First-principles data

HSE06 hybrid DFT predicts that a (100) slab of hafnium silver germanide HfAgGe2 (space group P4/nmm) (5.8 Å thick layer) has a calculated band gap of 0.00 eV. r2SCAN meta-GGA predicts that a (010) slab of CoPdNi3 intermetallic (space group Cm) (7.6 Å thick layer) has a calculated band gap of 0.00 eV. HSE06 hybrid DFT predicts that a (110) slab of tantalum tungsten molybdenum silicide TaWMoSi6 (space group I4mm) (6.8 Å thick layer) has a calculated band gap of 0.00 eV. HSE12s predicts that a film, in (110) orientation, of Fe2CuAl3 intermetallic (~8 Å thick, outermost Cu replaced by Mn) has a calculated band gap of 0.00 eV. DFT (PBEsol) gives a (101) slab of copper oxide Cu2O (space group P43212) (10.5 Å thick layer) (remark: doubtful: the cells may differ in a second way, such as a distortion that only some of them made, so their differences needn't come from the stated change) a calculated band gap of 0.30 eV. Experimentally, bulk Cu2O (phase not stated) has a band gap of 2.1 eV (direct, formed by oxidation in air at 1000-1030 C). GW (G₀W₀@HSE06) predicts that the scandium niobium oxide ScNbO4 (space group Cmmm) has a calculated band gap of 4.03 eV. Experimentally, ScNbO4 (monoclinic wolframite-type, P2/c) has a band gap of 4.8 eV (powder, UV-vis diffuse reflectance). HSE06 hybrid DFT gives a (001) slab of Pd6Au2Ag intermetallic (space group C2/m) (7.9 Å thick layer) a calculated band gap of 0.00 eV. HSE12s gives ZrNiSi (space group P63mc) a calculated band gap of 0.00 eV. HSE06 hybrid DFT predicts that the (001) surface of Ba2NbN3 (space group C2/c) (13.1 Å film) has a calculated band gap of 2.85 eV. HSE06 hybrid DFT predicts that Fe3Al intermetallic (space group I4/mmm) has a calculated band gap of 0.00 eV. Experiment gives Fe3Al (Fm-3m) a band gap of 0 eV (metallic, no gap). HSE06 hybrid DFT predicts that a (11-20) slab of niobium gold aluminum carbide Nb4AuAlC2 (space group P-6m2) (6.2 Å thick layer) has a calculated band gap of 0.00 eV. M06-SX predicts that the strontium bismuth oxide Sr4Bi2O (space group I4/mmm) has a calculated band gap of 1.42 eV. HSE12s gives a (010) slab of AuZn5 intermetallic (space group P21/m) (8.0 Å thick layer) a calculated band gap of 0.00 eV. r2SCAN+SOC predicts that a (010) slab of yttrium zirconium antimonide Y5ZrSb6 (space group C2/m) (6.4 Å thick layer) has a calculated band gap of 0.00 eV. HSE06 hybrid DFT predicts that the lanthanum palladium oxide La2PdO2 (space group I4/mmm) has a calculated band gap of 0.38 eV. HISS gives the (11-20) ordered In0.2Al0.8As0.8Sb0.2 surface (space group R3m) (8.3 Å thick layer) a calculated band gap of 1.86 eV. r2SCAN+SOC predicts that a (11-20) slab of SrAu2Ga intermetallic (space group P63/mmc) (11.3 Å thick layer) has a calculated band gap of 0.00 eV. SCAN+rVV10 gives Sr3Bi2 intermetallic (space group P-3m1) a calculated band gap of 0.42 eV. vdW-DF predicts that a (11-20) slab of strontium scandium bismuth oxide Sr2ScBiO6 (space group R-3) (11.6 Å thick layer) has a calculated band gap of 1.48 eV. HSE06 hybrid DFT predicts that a (0001) slab of platinum boride Pt4B (space group R-3m) (21.0 Å thick layer) has a calculated band gap of 0.00 eV. TASK gives the (001) RuAsSe surface (space group P21/c) (14.1 Å thick layer) a calculated band gap of 0.00 eV. HSE12 predicts that SrBiAsS6 (space group P312) has a calculated band gap of 1.02 eV. HSE12s predicts that the yttrium iridium silicide YIrSi3 (space group I4mm) has a calculated band gap of 0.00 eV. DFT (PBEsol) gives a (001) slab of zirconium cobalt germanide Zr3CoGe2 (space group Pnma) (15.6 Å thick layer) a calculated band gap of 0.00 eV. DFT (PBEsol) gives a (110) slab of MoRh3Al2 intermetallic (space group P4/mmm) (4.0 Å thick layer) a calculated band gap of 0.00 eV. r2SCAN+D3(BJ)-ATM predicts that a (010) slab of strontium calcium sulfide SrCa5S6 (space group C2/m) (6.0 Å thick layer) has a calculated band gap of 1.75 eV. DFT-LDA gives a (100) slab of PtAl3 intermetallic (space group Pnma) (13.7 Å thick layer) a calculated band gap of 0.00 eV. DFT (PBEsol) predicts that ordered Ru2Si0.25Ge0.75 (space group Pm) has a calculated band gap of 0.00 eV. HSE06 hybrid DFT predicts that ordered PbSnSe0.5Te1.5 (space group C2/m) has a calculated band gap of 0.55 eV. AM05 predicts that the (101) surface of LaAuO (space group P4/nmm) (7.0 Å film) has a calculated band gap of 0.91 eV. HISS gives a (10-10) slab of scandium sulfide ScS (space group P63/mmc) (12.3 Å thick layer) a calculated band gap of 0.00 eV. Experiment gives bulk ScS (Fm-3m) a band gap of 0 eV (metallic, no gap). r2SCAN meta-GGA gives a film, in (100) orientation, of calcium ruthenium phosphide CaRuP (slab thickness of about 12 Å, surface indexed in the ordered cell) a calculated band gap of 0.00 eV.